DFT results

Formula & Space group & Case & Theory & Result & measured \\
\hline
Al2Br8KRb & Cmmm, No. 65 & - & r2SCAN+rVV10 & E_f -1.59 eV atom⁻¹ & - \\
cubic cesium antimonide & - & +2.4% [110] uniaxial strain, lateral dimensions fixed & HSE06@PBE & computed minimum vertical band gap 1.801 eV & unstrained Cs3Sb (alloy, Fd-3m): band gap = 1.6 eV (300 K) \\
HgPb5Se5Te & P3m1, No. 156 & - & DFT (LDA) & E_f -0.27 eV atom⁻¹ & - \\
Ca2F6Sr & I4/mmm, No. 139 & biaxial ε∥ = +2%, (001) plane & DFT (PBE) & a 4.053 Å; lattice parameter c 16.77 Å; ρ_calc 3.397 g cm⁻³; mean NN distance 2.446 Å; shortest F–neighbor distance in the first coordination shell 2.435 Å; longest F bond length in the first coordination shell 2.967 Å & - \\